First-principles data

Within PBEsol, CuGaSTe (R3m) (remark: doubtful: the gap is so narrow that the bands may be crossed or inverted) is found to have a computed minimum direct band gap of 0.466 eV. Li2PbGeS4 (I-4) (cell parameters taken from Li2PbGeSe4) was studied in HSE06@PBE, where its computed minimum direct band gap equals 2.623 eV. In2GaBAs4 (I-4) (+1% biaxial strain in the (100) plane) was studied in HSE06@PBE, where its computed minimum direct band gap equals 0.987 eV. SiGe5N8 (Pm) was studied in HSE06, where its computed minimum direct band gap equals 3.821 eV. A 2D sheet of SnPtS2Se2 (in-plane ε_xx = ε_yy = -1.2%) was studied in PBE, where its computed minimum direct band gap equals 1.346 eV. wurtzite AlP was studied in HSE06@PBE, where its computed minimum direct band gap equals 3.155 eV. In experiments on AlP (zincblende, F-43m), the smallest direct gap is 3.63 eV (4 K, optical). Within PBE0, Ge8S3Se2Te3 (C2/m) (at 1.5 GPa) is found to have a computed minimum direct band gap of 0.810 eV. wurtzite AlAs (P63mc) was studied in PBE0, where its computed minimum direct band gap equals 3.158 eV. Experiment gives AlAs (zincblende, F-43m) a smallest direct gap of 2.95 eV (300 K). Within HSE06, In3Ga2P2As3 (R3m) ((0001) in-plane biaxial strain of +1%, no out-of-plane cell relaxation) is found to have a computed minimum direct band gap of 0.577 eV. Within HSE06, In2GaP3 (Imm2) is found to have a computed minimum direct band gap of 1.793 eV. Ga3AlP2As2 (Cm) (-0.75% uniaxial strain along [001]) was studied in HSEsol, where its computed minimum direct band gap equals 1.885 eV. R8 Si was studied in PBEsol0, where its computed minimum direct band gap equals 1.721 eV. In experiments on Si (Fd-3m), the smallest direct gap is 3.4 eV (300 K). wurtzite SiGe (P63mc) was studied in HSE06@PBE, where its computed minimum direct band gap equals 1.072 eV. Within GFN1-xTB (tight binding), Ag5Cl4Br (C2/m) ((001) plane strained biaxially by +1.5%) is found to have a computed minimum direct band gap of 1.943 eV. Sb2WO6 (Aea2) was studied in HSE06@PBE, where its computed minimum direct band gap equals 2.346 eV. In the lab, Sb2WO6 (P-1) shows a band gap of 2.42 eV (nanostructure, UV-vis absorption edge of a suspension). Within HSE06, anatase TiO2 (I41/amd) is found to have a computed minimum direct band gap of 4.008 eV. Measurements on it find a smallest direct gap of 3.98 eV (anatase, experiment quoted from earlier work). Mg2YVO6 (Cc) (on the lattice of Mg2InVO6) was studied in PBEsol0, where its computed minimum direct band gap equals 4.406 eV. PbTiO3 (Amm2) was studied in GW (G₀W₀@PBE), where its computed minimum direct band gap equals 4.177 eV. Zn2SSe (P-4m2) was studied in PW91, where its computed minimum direct band gap equals 1.469 eV. Within PBEsol, SrMg2N2 (P-3m1) ((0001) plane strained biaxially by -2.4%) is found to have a computed minimum direct band gap of 1.706 eV. InAl3NAs3 (Cm) was studied in HSE06@PBE, where its computed minimum direct band gap equals 1.170 eV. Within GW (G₀W₀@PBEsol), Ge2Si (C2/m) ((001) in-plane biaxial strain of +1%, no out-of-plane cell relaxation) is found to have a computed minimum direct band gap of 1.458 eV. Within PBEsol, Pb2HfSnO6 (P4mm) is found to have a computed minimum direct band gap of 2.602 eV. Within PBE, SnSiSe4 (P2) is found to have a computed minimum direct band gap of 1.002 eV.